We ran GGA-PBE on Co3Cd4 [C2/m] and found that its magnetization M is 0.54 μB/atom.
We ran revPBE on PdPtSi₂ [Pmn2₁] and found that its computed band gap is 0.00 eV.
We ran GGA-PBE on SnSi₂S₆ [C2] and found that its electron band mass is 0.50 m_e.
We ran PET-OMat-S (machine-learned potential) on B2 FeCo [Pm-3m] (+2% [111] uniaxial strain) and found that its E_strained − E_unstrained is 4.030 meV per atom and its uniaxial normal stress (compression negative) is 5.492 GPa.
When BiNaO₂ [R-3m] is calculated with GGA-PBE, the heat of formation is -1.10 eV/atom.
We ran GGA-PBEsol on CaSrO₂ [R-3m] (-2.4% [0001] uniaxial strain) and found that its electron band mass is 0.54 m_e.
When InSc₂AlN₄ [P4/mmm] is calculated with r²SCAN (remark: doubtful: it includes the strain energy of another functional's geometry), the heat of formation is -1.28 eV/atom.
When Ni₃Co₃FeMn [P4mm] (+1.5% [001] uniaxial strain) is calculated with GGA-PBEsol, the magnetization M is 1.32 μB/atom.
When Ir₂NbHfO₈ [C2/m] is calculated with MACE-MPA-0 (machine-learned potential), the volume is 11.9 Å^3/atom.
We ran LDA on romarchite (SnO) (under biaxial strain of -1.6% in the (100) plane) (remark: without LO-TO splitting) and found that its highest phonon wavenumber at q = 0 (without LO–TO splitting) is 475 cm-1.
When α-Hf (+2% [11-20] uniaxial strain) is calculated with LDA, the electronic DOS in a window of about ±0.2 eV centered on the Fermi energy is 0.844 states/eV per atom and the average band velocity magnitude at E_F is 3.787 10⁵ m/s.
When VWTa₄C₆ [P3m1] (under biaxial strain of -3.6% in the (0001) plane) is calculated with GGA-PBE, the electronic DOS in a window of about ±0.4 eV centered on the Fermi energy is 0.369 states/eV per atom, the E_strained − E_unstrained is 54.91 meV per atom and the ⟨σ_∥⟩ (tension positive) is -23.65 GPa.
We ran vdW-DF2 on hcp Mg [P63/mmc] and found that its volume is 22.8 Å^3/atom. Experiment gives it a volume of 23.79 Å³/atom (diffraction).
When Ga₂Ba [P6/mmm] (lattice fixed to that of CaGa₂) is calculated with GGA-PBEsol (remark: doubtful), the density of states at the Fermi energy is 1.299 states/eV per atom.
We ran MACE-MPA-0 (machine-learned potential) on MgGeNSb [P3m1] and found that its lowest Γ-point phonon frequency excluding acoustic modes (imaginary reported as negative) is 124.6 cm-1.
We ran rSCAN on AlGa [R-3m] and found that its electronic DOS in a window of about ±0.2 eV centered on the Fermi energy is 0.385 states/eV per atom and its average band velocity magnitude at E_F is 14.82 10⁵ m/s.
When BiLi₃O₄ [Pmn2₁] is calculated with TPSS, the electron band mass is 0.51 m_e.
When Cs2CaH2Cl2 [P4/mmm] is calculated with LDA (remark: doubtful: it includes the strain energy of another functional's geometry), the heat of formation is -1.43 eV/atom.
When GeSiO4 [Cmmm] is calculated with r2SCAN+D3(BJ), the volume is 8.5 Å^3/atom.
We ran GGA-PBE on Co₁₂Mn₁₆Sm [I-43m] and found that its volume is 11.5 Å^3/atom.
When MgSiO₃ [C2/m] (under biaxial strain of +3% in the (100) plane) is calculated with MACE-MPA-0 (machine-learned potential) (remark: without LO-TO splitting), the highest phonon wavenumber at q = 0 (without LO–TO splitting) is 968 cm-1. As measured, unstrained MgSiO3 (R-3) has a highest zone-centre phonon of 802 cm⁻¹ (powder, 293 K, Raman spectroscopy).
We ran RPBE on PdCo₃B₂ [Fmm2] (ε = +3% along [001], all other strain components zero) and found that its electronic DOS in a window of about ±0.2 eV centered on the Fermi energy is 1.188 states/eV per atom, its electron spin polarization in an energy window around E_F is -61.29 % and its largest atomic spin magnetic moment is 1.181 Bohr magnetons.
When TaWMo2 [P2/m] (+2% biaxial strain in the (001) plane, other dimensions held) is calculated with SCAN, the electronic DOS in a window of about ±0.2 eV centered on the Fermi energy is 0.398 states/eV per atom and the average band velocity magnitude at E_F is 7.400 10⁵ m/s.
When AgSc₂KO₄ [C2/m] is calculated with LDA (remark: doubtful: it includes the strain energy of another functional's geometry), the heat of formation is -2.76 eV/atom.